DFT results

With PET-OMat-S (machine-learned potential), we obtain for PtS (P42/mmc) a volume per atom of 19.0 Å³ per atom. In the lab, it shows a volume of 18.36 Å³/atom (diffraction). Calculations on MgO (Fm-3m) (-1% biaxial strain in the (111) plane) with GGA-PBE yield a volume per atom of 9.5 Å³ per atom. Experiment gives unstrained MgO (Fm-3m) a volume of 9.35 Å³/atom (300 K, diffraction). With DFT-LDA, we obtain for hcp Zn (P63/mmc) (at 10 GPa) a volume per atom of 12.0 Å³ per atom. Measurements on Zn (P63/mmc) at ambient pressure find a volume of 15.21 Å³/atom (diffraction). With vdW-DF-cx, we obtain for CaRh2P2 (I4/mmm) a volume per atom of 15.7 Å³ per atom.